First-principles data

DFT (PBEsol) run on InGa2BP4 [R3m], on the lattice of InGa2BAs4 (remark: doubtful: the gap is so narrow that the bands may be crossed or inverted) finished: calculated band gap = 0.07 eV
HSE06 hybrid DFT run on orthorhombic IrGaS [Pmn2₁] finished: calculated band gap = 1.26 eV
DFT-LDA run on trigonal BaCu₂GeS₄ [P3₁21] finished: calculated band gap = 0.91 eV; vs observed: band gap 2.49 eV (UV-vis diffuse reflectance)
r²SCAN+SOC run on tetragonal TiNb₂N [P4/nmm] finished: calculated band gap = 0.00 eV
HSE06 hybrid DFT run on tetragonal YTi₂N₃ [I4/mmm], at 3 GPa finished: calculated band gap = 0.00 eV
DFT (PBEsol) run on tetragonal HfZr₂Cu [P4/mmm], on the lattice of HfZr2Ag finished: calculated band gap = 0.00 eV
HSE06 hybrid DFT run on triclinic LiTe [P1̄] finished: calculated band gap = 0.93 eV
HSE06 hybrid DFT run on chalcopyrite AgInTe₂, -2.4% biaxial strain in the (100) plane finished: calculated band gap = 0.99 eV; vs observed: unstrained AgInTe2 (I-42d): band gap 0.96 eV
HSE03 run on monoclinic In₂Si₂O₇ [C2/m] finished: calculated band gap = 4.43 eV
WC run on orthorhombic Mg₅SSe₄ [Immm] finished: calculated band gap = 1.81 eV
WC run on Ba3CdTa2O9 [P-3m1] finished: calculated band gap = 3.58 eV
DFT-LDA run on W2Ru6AlGa3 [I4mm] finished: calculated band gap = 0.00 eV
r²SCAN+rVV10 run on tetragonal Ni₂RhAl [P4/mmm], on the lattice of Pt2RhAl finished: calculated band gap = 0.00 eV
HLE17 run on rhombohedral Al₂B₃N₅ [R3m], -0.75% biaxial strain in the (0001) plane finished: calculated band gap = 3.82 eV
HISS run on Sn5SSe3Te [R3m], -1.5% uniaxial strain along [0001] finished: calculated band gap = 0.00 eV
DFT (PBEsol) run on macedonite (PbTiO₃), +2% biaxial strain in the (100) plane finished: calculated band gap = 1.72 eV